crystal	space group	case	method	remark	V/N [Å³/atom]	observed
Nb₅Ru	C2/m	-	PET-OMAD-S (machine-learned potential)	-	16.8	-
BaLiAgGa	P2/m	superlattice period 1 + 1	PBEsol	-	25.4	-
CuInSe2	P-4m2	-	BEEF-vdW	-	26.1	CuInSe2 (I-42d): volume 24.26 Å³/atom (diffraction)
La₂FeRuAl₆	P4/mmm	superlattice period 2 + 2	MACE-MPA-0 (machine-learned potential)	-	20.2	-
HfTaSi	Pnma	-	AM05	-	17.1	-
Nb₂RuCo₃	R3̄m	-	PBEsol	-	12.9	-
KBaP	F4̄3m	-	vdW-DF-cx	-	36.0	-
NbMoSe4	R3m	4 + 4 superlattice	rev-vdW-DF2	-	21.0	-
ScTlCu2O4	P-6m2	2 + 2 superlattice	r2SCAN	-	14.0	-
Lu₂SbBi	R3̄m	-	HSE06	-	29.1	-
Sc3TiNi2	P4/mmm	-	MACE-MPA-0 (machine-learned potential)	-	17.3	-
Ta8CuAuGa2	P4212	2 + 2 superlattice	r2SCAN	-	17.0	-
NaCl-type mercury(II) sulfide	-	-	PBEsol	-	20.4	HgS (F-43m): volume 25.05 Å³/atom (diffraction)
NbWGa	I4mm	-	PET-OMat-S (machine-learned potential)	-	16.6	-
CsAuHgTeSe	Pmma	2 + 2 superlattice	r2SCAN	-	35.1	-
ordered Hf₀.₅Zr₀.₅GaSn₂	Cmmm	superlattice period 1 + 1	PET-OMAD-S (machine-learned potential)	-	20.8	-
Zr₃N	R3̄c	-	r2SCAN	-	18.3	-
LaYCo₂Bi₄	P4mm	superlattice period 1 + 1	MACE-MPA-0 (machine-learned potential)	-	25.1	-
VMoGe4	Cmme	2 + 2 superlattice	r²SCAN+SOC	-	14.8	-
RbZnP	P6₃/mmc	-	LDA	-	24.4	-
Sc₄Ru₂LiCu	P4/nmm	superlattice period 2 + 2	HSE06	-	16.9	-
CdZn₅Se₃S₃	R3	superlattice period 1 + 1	PBEsol	-	21.6	-
Co3Ni3Pt2	Pmmm	1 + 1 superlattice	EAM (force field)	-	11.7	-
MoWCr10	Pmmm	1 + 1 superlattice	SevenNet-0 (machine-learned potential)	-	12.4	-
CaRu₂SiGe	I4mm	-	SevenNet-l3i5 (machine-learned potential)	-	17.9	-
Fe₂CoNi₂Ir₇	Cmm2	superlattice period 2 + 2	r2SCAN	doubtful	13.1	-
Co₂PtPdSi₂	P4̄m2	-	MACE-MPA-0 (machine-learned potential)	-	13.9	-
full-Heusler TiCo₂Si	-	-	PET-OMat-S (machine-learned potential)	-	11.9	-
Ti3Mn3O	P31m	1 + 1 superlattice	PBEsol	-	13.0	-
TaNbCr₃Co	P2/m	superlattice period 1 + 1	MACE-MPA-0 (machine-learned potential)	-	13.6	-
ordered Sr₀.₅Ca₀.₅AgP	P3̄m1	-	AM05	-	21.4	-
NbWC2	Pmc21	2 + 2 superlattice	r2SCAN	-	11.0	-